- ReNi$_2$Ir$_2$ (No. 12): r2SCAN formation energy -0.08 eV atom⁻¹
- Pt4AuInP (P4/mmm): r2SCAN formation energy -0.41 eV atom⁻¹
- TlSrLuO$_4$ (No. 62): r2SCAN+rVV10 formation energy -2.62 eV atom⁻¹
- Ba$_3$NiRh (No. 160): r2SCAN+rVV10 formation energy -0.10 eV atom⁻¹
- LaAsSe (No. 129): r2SCAN+rVV10 formation energy -1.76 eV atom⁻¹
- Ag$_2$HfBr$_6$ (No. 148): r2SCAN+D4 formation energy -1.08 eV atom⁻¹
- KCu$_3$S$_2$ (No. 164): r2SCAN formation energy -0.60 eV atom⁻¹
- aluminum sulfide (No. 9): HSE06+D3 formation energy -1.20 eV atom⁻¹ [experimental value: Al2S3 (P61): formation enthalpy -172.9 kcal/mol (298 K, combustion microbomb calorimetry)]
- copper(II) selenide (No. 129): r2SCAN formation energy -0.13 eV atom⁻¹ [experimental value: CuSe (P63/mmc): formation enthalpy -0.205 eV/atom (298 K)]
- TmRhSi$_3$ (No. 107): r2SCAN formation energy -0.76 eV atom⁻¹
- Nb$_2$SiTe$_2$ (No. 139): r2SCAN+rVV10 formation energy -0.27 eV atom⁻¹
- cubic tantalum carbide: r2SCAN+rVV10 formation energy -0.72 eV atom⁻¹ [experimental value: formation enthalpy -144.1 kJ/mol (compiled thermochemical value)]
- lanthanum oxyfluoride (No. 216): r2SCAN formation energy -4.13 eV atom⁻¹ [experimental value: LaOF (R-3m): formation enthalpy -1211 kJ/mol (powder, 298 K, oxide melt drop solution calorimetry)]
- LiAlSi$_2$N$_4$ (No. 121): r2SCAN formation energy -1.31 eV atom⁻¹
- ordered Mg$_{0.75}$Zn$_{0.25}$Te (No. 215): BEEF-vdW formation energy -0.72 eV atom⁻¹
- ScMg$_3$ (No. 225): r2SCAN formation energy -0.04 eV atom⁻¹